{"compound": "monoclinic tungsten digermanide (WGe₂)", "space_group": "C2/m, #12", "method": "r2SCAN meta-GGA", "net spin moment [μB/atom]": 0.0}
{"compound": "trigonal Sc₄Ta₂B₆N₃", "space_group": "P3̄m1, #164", "method": "r2SCAN meta-GGA", "net spin moment [μB/atom]": 0.0}
{"compound": "trigonal RaMg₂As₂", "space_group": "P3̄m1, #164", "method": "r2SCAN meta-GGA", "net spin moment [μB/atom]": 0.0}
{"compound": "orthorhombic RhIrPt", "space_group": "Cmcm, #63", "method": "r2SCAN meta-GGA", "net spin moment [μB/atom]": 0.0}
{"compound": "tetragonal Ba₂CuNb₃O₁₀", "space_group": "P4/mmm, #123", "method": "r2SCAN meta-GGA", "net spin moment [μB/atom]": 0.0}
{"compound": "monoclinic Zr₄Ni₃Ge", "space_group": "Pm, #6", "method": "DFT (PBEsol)", "net spin moment [μB/atom]": 0.0}
{"compound": "rhombohedral ordered SrTe₀.₄S₀.₆", "space_group": "R3̄m, #166", "method": "r2SCAN+rVV10", "net spin moment [μB/atom]": 0.0}
{"compound": "LaZn2AlSi", "space_group": "Imm2", "method": "r2SCAN+rVV10", "net spin moment [μB/atom]": 0.0}
{"compound": "tetragonal BaAc₅Te₈", "space_group": "I4̄, #82", "method": "r2SCAN+rVV10", "net spin moment [μB/atom]": 0.0}
{"compound": "tetragonal ordered Mg₀.₈Cd₀.₂Te", "space_group": "I4̄, #82", "method": "HSE06+D3", "net spin moment [μB/atom]": 0.0}
{"compound": "Cu7Ga8Se16", "space_group": "P-4", "method": "r2SCAN+rVV10", "net spin moment [μB/atom]": 0.0}
{"compound": "tetragonal NaCu₃S₂", "space_group": "I4̄2d, #122", "method": "r2SCAN meta-GGA", "net spin moment [μB/atom]": 0.0}
{"compound": "Pd2CuAs6", "space_group": "Pca21", "method": "r2SCAN meta-GGA", "net spin moment [μB/atom]": 0.0}
{"compound": "orthorhombic Pb₃Hf₂O₁₀", "space_group": "Pbcn, #60", "method": "r2SCAN meta-GGA", "net spin moment [μB/atom]": 0.0}
{"compound": "rhombohedral Ti₁₁Ta₉Ge₆C₁₆As₂", "space_group": "R3̄m, #166", "method": "r2SCAN meta-GGA", "net spin moment [μB/atom]": 0.0}
{"compound": "rhombohedral gallium ferrite (FeGaO₃)", "space_group": "R3̄, #148", "experiment": "FeGaO3 (orthorhombic Pc2_1n, Pna21): saturation moment per atom 0.09 μB (ceramic, 5 K, vibrating sample magnetometry)", "method": "HSE06 hybrid DFT", "net spin moment [μB/atom]": 0.0}